Calculated properties

1. tetragonal CoNiGa2Ge2 (space group P-4m2): LDA electronic density of states near the Fermi level (within about 0.4 eV) 0.585 states/eV per atom
2. tetragonal LiSr2CuO4 (space group P4/mmm): HSEsol V/N 12.7 Å3/atom
3. trigonal MgHg5Se4Te2 (space group P3m1), at the lattice parameters of MgCd5Se4Te2: r2SCAN average nearest-neighbor distance ⟨dNN⟩ 2.682 Å, mean Hg-site bond distance (CN = 4) 2.719 Å
4. monoclinic Ba4ZnBi5 (space group C2/m): r2SCAN calculated E_gap 0.00 eV
5. tetragonal ScZrRuCo (space group P4mm): r2SCAN+rVV10 V/N 16.1 Å3/atom
6. trigonal TiV2CN2 (space group P-3m1): LDA calculated E_gap 0.00 eV
7. monoclinic Cs2RbTlPd2S4 (space group Cm): PBEsol enthalpy of formation -0.79 eV per atom
8. r-BN (space group R3m), 4.5 GPa: rev-vdW-DF2 V/N 8.1 Å3/atom [observed: BN (F-43m) at ambient pressure: volume 5.91 Å³/atom (diffraction)]